Calculated properties

r²SCAN+D4 predicts that a neutral tellurium vacancy (site 1 of 3) in a sheet of ordered Sb2Se0.5Te2.5 (20-atom cell) (remark: doubtful) has an ionization potential of 4.7 eV.

HSE06@PBE predicts that a (100) slab of Ga2InN3 (space group Cmc21, orthorhombic) (9.9 Å film) has an ionization potential of 6.8 eV.

DFT (PBE) predicts that a (110) slab of cubic ZnSe (10.0 Å film) has an ionization potential of 5.6 eV. In experiments on the (110) surface of ZnSe (F-43m), the ionisation energy is 6.82 eV ((110) face, photothreshold).

HSE06 hybrid DFT predicts that a (110) slab of ordered Sc0.5In0.5N (space group P4/mmm, tetragonal) (11.5 Å film) (remark: doubtful: the step to a band edge, which was taken from another method's bands, may not hold here) has an ionization potential of 4.3 eV.

r2SCAN meta-GGA predicts that a 2D slab of WSSe (space group R3m, rhombohedral) (2 layers) (remark: doubtful) has an ionization potential of 4.4 eV.

BLYP+D3 predicts that a (001) slab of CsSbO2 (space group C2/c, monoclinic) (4.7 Å film) has an ionization potential of 3.7 eV.

PBE0@PBE gives a 2D slab of ordered In0.5Ga0.5S (space group R3m, rhombohedral) (2 layers) (remark: doubtful) an ionization potential of 7.1 eV.

vdW-DF2 gives a 2D slab of 3R-MoS2 (1 layer) an ionization potential of 6.2 eV. Experimentally, MoS2 (2H monolayer, P63/mmc) has an ionisation energy of 6.02 eV (monolayer, UPS).

r2SCAN meta-GGA gives a (110) slab of Ba2S3 (space group I41md, tetragonal) (4.2 Å film) an ionization potential of 4.4 eV.

DFT (PBEsol) predicts that a (11-20) slab of GaAgNBr (space group R3m, rhombohedral) (10.0 Å film) has an ionization potential of 6.2 eV.

r2SCAN meta-GGA gives the (11-20) surface of Zr2IrAuSn2 (space group R3m) (4.5 Å film) an ionization potential of 4.2 eV.

DFT (PBEsol) gives the (100) surface of B3Sb2As (space group Imm2) (7.2 Å film) an ionization potential of 5.0 eV.

DFT (PBE) predicts that a (11-20) slab of Sr2NF (space group R-3m, rhombohedral) (3.8 Å film) has an ionization potential of 2.2 eV.

PBEsol+D3(BJ) gives a sheet of 4H-SnS2 (space group P63mc) (1 layer) an ionization potential of 6.7 eV. In the lab, SnS2 (P-3m1) shows an ionisation energy of 6.44 eV (single crystal, 300 K, slight surface contamination, possible band bending, XPS).

r2SCAN meta-GGA gives a (11-20) slab of Al3As2Sb (space group P3m1, trigonal) (8.3 Å film) an ionization potential of 5.4 eV.

PBE+D3(BJ) gives a 2D slab of InAl5Te3Se3 (remark: doubtful) an ionization potential of 5.1 eV.